DFT results

## SmN [Fm-3m], no spin
r²SCAN results
volume: 16.1 A^3/atom
experiment: SmN (Fm-3m): volume = 16.08 Å³/atom (diffraction)

## Cu3SbTe4 [P-43m]
r²SCAN results
volume: 27.8 A^3/atom

## TiW4C5 [R-3m, No. 166]
r²SCAN results
volume: 10.4 A^3/atom

## AcNb4C4 [I4/m, No. 87]
r²SCAN results
volume: 14.7 A^3/atom

## TlSnNb2S4 [P-3m1, No. 164]
r2SCAN+rVV10 results
volume: 21.5 A^3/atom

## CuGaSe2 [P2/m]
rev-vdW-DF2 results
volume: 21.8 A^3/atom
experiment: CuGaSe2 (I-42d): volume = 21.76 Å³/atom (293 K, diffraction)

## ordered ScHf0.5Ti0.5Ir2 [Immm, No. 71]
r²SCAN results
volume: 16.4 A^3/atom

## YSc3Rh4Te4 [P-43m, No. 215]
r2SCAN+rVV10 results
volume: 21.0 A^3/atom